formula, space group, system, theory, remark, computed minimum direct band gap [eV], observed
antifluorite lithium oxide, -, -, HSE06@PBE, -, 6.888, -
Y2Sc2InN5, "C2/m, No. 12", -, hybrid DFT (HSE06), -, 2.315, -
SiGeC2, "P-4m2, No. 115", -, SCAN, -, 1.763, -
Sb4Se3Te3, Pm, -, hybrid DFT (HSE06), -, 0.866, -
Ga2AlNP2, Imm2, "(100) surface, 3.6 Å film", HSE06@PBE, -, 1.965, -
Cs2PdPt2Se4, Fmmm, -, DFT (r2SCAN), -, 0.995, -
In2SeS, "R3m, No. 160", "nanosheet, thickness of 3 layers", PBE0@PBE, -, 2.134, -
β-tin nitride, -, -, HSEsol, -, 1.314, "Sn3N4 (γ, spinel, Fd-3m): band gap 1.55 eV"
K2Zn6O7 (100) surface, "P42/mnm, No. 136", d_slab = 10.8 Å, PBE0@PBE, -, 3.514, -
galena (lead sulfide), -, "(110) surface plane, d_slab = 8.3 Å", DFT-PBE, -, 1.330, "bulk PbS (rocksalt, Fm-3m): smallest direct gap 0.41 eV (300 K, direct)"
InAl3As4, Cm, -, HSE06@PBE, -, 2.003, -
MgZnO2 (11-20) surface, "P3m1, No. 156", d_slab = 8.2 Å, HSE06@PBE, -, 3.791, "MgZnO2 (alloy, P63mc): band gap 4.5 eV (film)"
BaSrSi4 (110) surface, "C2221, No. 20", d_slab = 13.3 Å, DFT (r2SCAN), doubtful: the gap is so narrow that the bands may be crossed or inverted, 0.280, -
α-quartz GeO2, P3221, "(0001) surface, 9.5 Å film", DFT-PBEsol, -, 3.636, "bulk GeO2 (hexagonal, quartz type, P3121): band gap 6.6 eV"
InGaS2, "P3m1, No. 156", -, hybrid DFT (HSE06), -, 1.866, -
InAlS3, Cm, "sheet, 3 layers", HSE06@PBE, -, 2.458, -